{"compound": "Sr2NiCuSb2", "space_group": "P-6m2, no. 187", "system": "(0001) biaxial strain, ε_∥ = +2.4%, ε_⊥ = 0", "method": "TASK", "density of states within about 0.2 eV of the Fermi level [states/eV per atom]": 0.598}
{"compound": "CuAu-ordered copper indium sulfide", "space_group": "P-4m2, no. 115", "method": "PBEsol", "formation energy [eV/atom]": -0.5, "expt.": "CuInS2 (I-42d): formation enthalpy -222 kJ/mol, or -0.574 eV per atom (give or take 0.034, from 902 to 1,110 K, by Knudsen-cell mass spectrometry)"}